Calculated properties

Compound	Space group	Case	Theory	Result	expt.
trigonal Te	P3121	+2% biaxial strain in the (0001) plane	r2SCAN+D4	volume per atom 35.6 Å3/atom	unstrained Te (P3121): volume = 33.99 Å³/atom (diffraction)
Cd1 O3 Sn1	C2/m, #12	biaxial ε∥ = -2.4%, (001) plane	PBEsol	distance from O to its farthest first-shell neighbor 2.224 Å; out-of-plane strain ε⊥ for the (001) orientation 3.506 %	-
ordered Sb0.5P1.5Al	P3m1, #156	-	PBE	volume per atom 24.1 Å3/atom	-
Co1 Cu1 Ti6	P-6m2, #187	-	MACE-MPA-0 (machine-learned potential)	c11 -6.77 GPa; c12 235.6 GPa; c13 83.53 GPa; c33 145.3 GPa; c44 -20.07 GPa	-